Computed values

monoclinic C6H4ClNO (P21, No. 4) by CAM-B3LYP -> calculated minimum direct energy gap 5.570 eV
tetragonal Bi4RuBr2 (I4/m, No. 87), +2% (110) biaxial strain by r2SCAN+D3(BJ) (remark: doubtful: the cells may differ in a second way, such as a distortion that only some of them made, so their differences needn't come from the stated change) -> calculated minimum direct energy gap 0.887 eV
rhombohedral PbCd6S3Te4 (R3m, No. 160) by hybrid DFT (HSE06) -> calculated minimum direct energy gap 0.616 eV
ilmenite zinc metastannate, uniaxial strain ε = -2% along [0001] by PBEsol+D3 -> calculated minimum direct energy gap 1.641 eV [measured: unstrained ZnSnO3 (R-3): optical gap 3.7 eV (at an unstated temperature, by optical absorption)]
monoclinic ruthenium tetroxide (C2/c, No. 15), -1% (001) biaxial strain by GW (G0W0@r2SCAN) -> calculated minimum direct energy gap 4.882 eV
rhombohedral Hg4Mg3Se2Te5 (R3m, No. 160), +1.6% uniaxial deformation along [0001], cell otherwise fixed by DFT (r2SCAN) (remark: doubtful: the gap is so narrow that the bands may be crossed or inverted) -> calculated minimum direct energy gap 0.130 eV
Sr2AuO2I (R-3m) by evGW@r2SCAN -> calculated minimum direct energy gap 4.763 eV
NbSe2Cl2, two-dimensional crystal, uniaxial strain of +1% in the sheet plane, transverse to the shortest primitive vector by hybrid DFT (HSE06) -> calculated minimum direct energy gap 2.131 eV, E_strain 0.492 meV/atom, uniaxial membrane stress (negative in compression) 0.532 N/m
tetragonal tribarium silicate (I4/mcm, No. 140) by DFT (LDA) -> calculated minimum direct energy gap 3.450 eV
rhombohedral RbBrCl2 (R-3m, No. 166) by DFT (r2SCAN) -> calculated minimum direct energy gap 2.852 eV
Cs2CuBrCl6 (I4/mmm), +3% shear strain between [001] and [100] by CAM-B3LYP -> calculated minimum direct energy gap 4.185 eV
InGa3SbAs3 (P1), on the lattice of InAl3SbAs3 by DFT (r2SCAN) -> calculated minimum direct energy gap 0.233 eV
trigonal ZrFr2H6 (P-3m1, No. 164) by hybrid DFT (HSE06) -> calculated minimum direct energy gap 2.794 eV, polycrystalline shear modulus in the Voigt-Reuss-Hill approximation 7.04 GPa, Young's modulus E in the Hill approximation 17.47 GPa, single-crystal elastic constant C11 25.98 GPa, single-crystal elastic constant C12 8.74 GPa, single-crystal elastic constant C13 5.91 GPa
monoclinic C16H10HgN4S4 (C2, No. 5) by HSE06+D3 -> calculated minimum direct energy gap 3.608 eV
orthorhombic Ti4MgCaO10 (Amm2, No. 38), uniaxial strain ε = -1% along [001] by DFT (LDA) -> calculated minimum direct energy gap 2.826 eV
tetragonal zirconium ditelluride (I-42d, No. 122) by DFT (LDA) -> calculated minimum direct energy gap 1.061 eV
orthorhombic barium magnesium fluoride (Cmcm, No. 63), uniaxial strain ε = +1% along [010] by SCAN0 -> calculated minimum direct energy gap 10.40 eV [measured: unstrained BaMgF4 (Cmc21): optical gap 9.5 eV (absorption onset from transmission and excitation spectra)]
titanite-type CaGe2O5 (C2/c), +5.4% shear strain between [100] and [010] by hybrid DFT (HSE06) -> calculated minimum direct energy gap 4.636 eV, E_strain 6.373 meV/atom, shear component of the stress tensor 3.313 GPa
wolframite-type InVO4 (P2/c), +2.4% biaxial strain in the (001) plane by GLLB-SC -> calculated minimum direct energy gap 3.059 eV
trigonal ordered La3MnIn0.5Ga0.5S7 (P3, No. 143), opposite spins on successive (0001) layers by hybrid DFT (HSE06) -> calculated minimum direct energy gap 3.170 eV, highest spin magnetic moment among all atomic sites 4.483 μ_B, ΔE vs. FM start -63.08 meV per Mn atom
Ga2AlN3 (P3m1), +1% biaxial strain in the (0001) plane by PBE0 -> calculated minimum direct energy gap 4.453 eV [measured: Ga2AlN3 (alloy, P63mc): band gap 4.09 eV (film, photoluminescence peak)]
tetragonal TaAlPb2O6 (P4/mmm, No. 123) by GW (G0W0@HSE06) -> calculated minimum direct energy gap 3.088 eV, optical transition energy (median) 7.990 eV
orthorhombic LuSiNO2 (Imma, No. 74) by hybrid DFT (HSE06) -> calculated minimum direct energy gap 3.677 eV, optical transition energy (median) 10.73 eV
pyrite-type titanium dioxide by PBEsol+U -> calculated minimum direct energy gap 2.132 eV [measured: TiO2 (anatase, I41/amd): smallest direct gap 3.5 eV]